Calculated properties

TiZrTaSe6, cadmium replacing titanium in a sheet, 1 in 4
functional: PBEsol
work function: 5.1 eV

Rh2Co3Ni (P3m1), (11-20) surface, 6.4 Å film
functional: r2SCAN
work function: 4.4 eV

Ti2TaMo3, thin film exposing the (110) face, about 9 Å thick
functional: HSE06
work function: 4.7 eV

Ca2CuFeO3S, thin film exposing the (100) face, about 8 Å thick
functional: PBEsol
work function: 3.9 eV

RuCo2Ni2Al5 (Amm2), (010) slab, 8.0 Å film
functional: HSE06
remark: doubtful
work function: 4.7 eV

NbW, (010) film, about 11 Å thick ({100} on the underlying cubic axes)
functional: PBEsol
work function: 4.0 eV

Ru4Rh3 (P6_3/m), (0001) slab, 8.5 Å film
functional: HSE12
work function: 5.0 eV

TiPt3 (I4/mmm), (100) slab, 3.9 Å film
functional: HISS
work function: 5.0 eV
measured: TiPt3 (Pm-3m): work function 5.02 eV (single crystal, (111) face, ultraviolet photoelectron spectroscopy)

SnHgS2 (P-3m1), (11-20) slab, 10.9 Å film
functional: r2SCAN+D3(BJ)-ATM
work function: 4.6 eV

Cr2PdTe6 (P-31m), sheet, 2 layers
functional: rVV10
work function: 5.1 eV

TaNbWMo3 (P2_1/m), (001) slab, 8.5 Å film
functional: HSEsol
work function: 4.2 eV

Rb3As2 (C2/c), (110) slab, 12.6 Å film
functional: N12
work function: 1.6 eV